First-principles data

## BiAlO3 (space group #54)
DFT-r2SCAN results
calculated minimum direct energy gap: 2.860 eV

## CH6F6N3As (space group #166), P = 4.5 GPa
HSE06+D3(BJ) results
calculated minimum direct energy gap: 5.271 eV

## Ag3POS3 (space group #8), in the unit cell of Ag3POSe3
DFT-HSE06 results
calculated minimum direct energy gap: 2.880 eV

## LiTlO (space group #12)
MVS results
calculated minimum direct energy gap: 0.173 eV

## MgGeO3 (space group #11)
LMBJ results
calculated minimum direct energy gap: 5.983 eV
expt.: MgGeO3 (Pbca): optical gap 5.68 eV (polycrystal, 295 K, diffuse reflectance)

## Zn3V2O8 (space group #166), under biaxial strain of +1% in the (0001) plane
DFT-r2SCAN results
calculated minimum direct energy gap: 3.161 eV
expt.: unstrained Zn3V2O8 (Cmce): band gap 2.96 eV (powder, UV-vis absorption edge with integrating sphere)

## chalcopyrite CuBS2
r2SCAN+D3(BJ) results
calculated minimum direct energy gap: 1.919 eV
expt.: optical gap 3.61 eV (at an unstated temperature, by diffuse reflectance, on a powder)

## Y3AlTe6 (space group #148), P = 4 GPa
GW (G₀W₀@HSE06) results
calculated minimum direct energy gap: 1.846 eV

## Cl (space group #64)
evGW0@r2SCAN results
calculated minimum direct energy gap: 7.043 eV

## Pb2CPNIBr (space group #6)
DD-r2SCANH results
calculated minimum direct energy gap: 2.989 eV

## Pb3CdSe2Te2 (space group #166)
DFT-HSE06 results
calculated minimum direct energy gap: 1.213 eV

## ordered Zr0.75Hf0.25O2 (space group #25), +4.5% shear deformation between [100] and [010]
DFT (LDA) results
calculated minimum direct energy gap: 3.897 eV